Computed values

DFT-PBEsol gives Li2TaNbO6 in R-3 (at p = 6 GPa) a lattice constant a of 5.093 Å, a lattice constant c of 13.60 Å, a density of 6.257 g/cm³, a mean distance to the nearest neighbour of 1.943 Å, a shortest distance from Ta to its first shell of neighbours of 1.971 Å and a longest distance from Ta to its first shell of neighbours of 1.971 Å.

SevenNet-l3i5 (machine-learned potential) gives wurtzite AlSb in P63mc (biaxial ε∥ = +0.5%, (11-20) plane) a volume of 30.4 Å³/atom. In the lab, unstrained AlSb (F-43m) shows a volume of 28.86 Å³/atom (diffraction).

DFT (r2SCAN) gives Ti4Ta3VC8 in C2/m (+2.4% strain applied along the [001] axis) an energy relative to the unstrained cell of 8.917 meV/atom and a uniaxial stress, positive in tension of 11.51 GPa.

PET-MAD-S 1.6 (machine-learned potential) gives ZrHfO4 in P-4m2 (biaxial ε∥ = -1%, (001) plane) a volume of 11.0 Å³/atom.

DFT-PBEsol predicts that a sheet of SnCl2 has an ionization energy of 6.60 eV.

DFT-PBEsol gives Co6GeSi5 in Pmm2 (-1.5% strain applied along the [001] axis) a lattice constant a of 2.743 Å, a lattice constant b of 3.424 Å, a lattice constant c of 14.12 Å, a density of 7.096 g/cm³, a mean distance to the nearest neighbour of 2.325 Å and a shortest distance from Ge to its first shell of neighbours of 2.359 Å.

rev-vdW-DF2 gives CdGe2I6 in P-3m1 (+0.75% [11-20]/[1-100] shear strain) a mean distance to the nearest neighbour of 3.013 Å, a shortest distance from Cd to its first shell of neighbours of 3.003 Å and a longest distance from Cd to its first shell of neighbours of 3.013 Å.

LAK predicts that Pb3HfZr2O9 in P3m1 (+3% biaxial strain in the (0001) plane) has a hole mass (harmonic mean over directions) of 1.841 m_e, an energy relative to the unstrained cell of 22.16 meV/atom and a mean in-plane stress, positive in tension of 8.011 GPa.